r2SCAN+SOC gives Zn substituting for Mg (site 1 of 2) in SrMg2Rh (space group R3m) (1 in 16) an average DOS within approximately ±0.4 eV of the Fermi level of 0.470 states/eV per atom. GFN1-xTB (tight binding) predicts that SnSi2N4 (space group P21/m) (remark: doubtful: it relaxed to a cell whose proportions differ from the given one's by over 8%) has a CBM effective mass of 0.64 m0. PBEsol+D3(BJ) predicts that K2Al2SeSTe2 (space group No. 5) (remark: doubtful: it relaxed to a cell whose proportions differ from the given one's by over 8%) has a directionally averaged hole effective mass (harmonic mean) of 0.544 m0. v2-sregTM predicts that bismuth replacing tellurium (next to 2 V and 1 Zr) in a sheet of ZrV2Te6 (1 in 18) (remark: doubtful) has a net spin magnetisation per cell of 9.87 μB. r2SCAN gives Ta substituting for Ba in Ba2LaRuO6 (space group R-3) (1 in 6) a ΔE_sub of 1.57 eV. GFN1-xTB (tight binding) gives a neutral carbon-on-silicon antisite (site 11 of 11) in Ge4Si11C (space group No. 8) (32-atom cell) an average DOS within approximately ±0.4 eV of the Fermi level of 0.096 states/eV per atom. HSE06 predicts that hydrogen replacing oxygen in MgAl2O4 (space group No. 141) (1 in 16) has a calculated widest DOS gap near the Fermi level EF of 4.701 eV, a calculated energy separation between the highest filled and lowest empty states of 1.610 eV, a net spin magnetisation per cell of 1 μB and a largest single-site spin moment (m_max) of 0.107 μB. PET-OMat-S (machine-learned potential) gives aluminum replacing titanium (site 2 of 2) in ZnPbTi4N2 (space group No. 187) (1 in 16) (remark: doubtful: it includes the strain energy of another functional's geometry) a ΔE_sub of 2.24 eV. r2SCAN gives calcium replacing barium in trigonal BaSi2 (space group No. 164) (16.7% Ca) an a-axis lattice constant of 4.033 Å, a length of lattice vector c of 5.311 Å, a mean dopant–neighbour distance over the 6 closest atoms of 3.199 Å and a relative change in mean atomic volume of -2.441 %. r2SCAN gives a neutral selenium vacancy in Cd6SSe2Te3 (space group No. 21) (24-atom cell) a calculated widest DOS gap near the Fermi level EF of 1.237 eV and a calculated energy separation between the highest filled and lowest empty states of 1.237 eV. MS-PBEl gives a neutral La vacancy in MgLaCu2Si2 (space group C2/m) (24-atom cell, from the pure elements) (remark: doubtful: it includes the strain energy of another functional's geometry) a formation energy E_f of 4.62 eV. r2SCAN+rVV10 gives silver replacing copper in NaCuZrS3 (space group No. 63) (1 in 6) (remark: doubtful: it includes the strain energy of another functional's geometry) a ΔE_sub of 1.03 eV. HISS+SOC predicts that the (110) facet of La3AuS6 (space group No. 2) (7.1 Å film) has an EA of 4.06 eV. r2SCAN+rVV10 predicts that gold replacing rhodium in TiTaNbRh (space group No. 99) (25% Au) has an average DOS within approximately ±0.4 eV of the Fermi level of 0.790 states/eV per atom. optB88-vdW predicts that tin replacing germanium in Ag2HgGeSSe3 (space group No. 8) (1 in 4) (remark: doubtful: it includes the strain energy of another functional's geometry) has a ΔE_sub of -0.11 eV. PBEsol gives aluminum replacing germanium in Sc3CoIn3Ge2 (space group No. 157) (1 in 6) a ΔE_sub of 0.60 eV. LDA predicts that IrPTe (space group No. 31) (remark: doubtful: the gap is so narrow that the bands may be inverted) has a CBM effective mass of 0.43 m0. r2SCAN predicts that RuCo2Cu (space group P4/mmm) has an a-axis lattice constant of 3.622 Å and a length of lattice vector c of 3.698 Å. HSE06 gives the (0001) surface of Pt3In (space group P63/mmc) (11.5 Å film) a vacuum work function of 5.15 eV. PET-OMat-S (machine-learned potential) predicts that AuCu4 (space group No. 139) has a lowest ω_opt(Γ) (< 0 if imaginary) of 77.89 1/cm. PBEsol predicts that a neutral tellurium vacancy in SrAg2Te2 (space group No. 164) (45-atom cell, from the pure elements) has a formation energy E_f of 2.26 eV. N12 predicts that Ni2Zr2Ge3 (space group No. 63) (remark: doubtful: it includes the strain energy of another functional's geometry) has an E_form of -0.80 eV per atom. LDA gives an isolated sheet of Hf3SSe2Te3 (space group No. 146) (1 layer) an average DOS within approximately ±0.2 eV of the Fermi level of 0.245 states/eV per atom. MS0 predicts that gallium replacing cadmium (site 2 of 4) in Cd4Zn2S3Te3 (space group No. 156) (1 in 12) (remark: doubtful: the moment doesn't fit the electron count, so bands are partly filled on this k-mesh) has a net spin magnetisation per cell of 0.778 μB and a largest single-site spin moment (m_max) of 0.210 μB. HSE06 gives Sr3PbTe4 (space group No. 123) an E_form of -1.58 eV per atom. r2SCAN+D3(BJ) gives phosphorus replacing nitrogen (site 2 of 3) in Ga6Al2N3As5 (space group No. 1) (1 in 6) a ΔE_sub of 0.15 eV. PBEsol gives the (0001) surface of NbMo6 (space group R-3m) (12.7 Å film) a calculated band gap of 0.00 eV. r2SCAN gives Ca4Mg5Sc (space group P4/mmm) a mean atomic volume of 29.5 Å³/atom. BEEF-vdW predicts that Nb4Cu8Al3Ga (space group No. 139) has a calculated band gap of 0.00 eV. optB88-vdW predicts that Na5LiO6 (space group No. 155) (remark: doubtful: the cell and its end members may not have kept one structure) has a mixing energy relative to LiO and NaO in the P-6m2 structure of 64.28 meV per atom. HSE06 predicts that nitrogen replacing oxygen (site 1 of 3) in PbSnO3 (space group No. 15) (1 in 24) (remark: doubtful) has a calculated widest DOS gap near the Fermi level EF of 1.486 eV. As measured, undoped PbSnO3 (Fd-3m) has a band gap of 2.8 eV (powder, UV-vis diffuse reflectance). HSEsol predicts that the (110) facet of PbBiO2Cl (space group No. 63) (15.3 Å film) has an EA of 2.84 eV.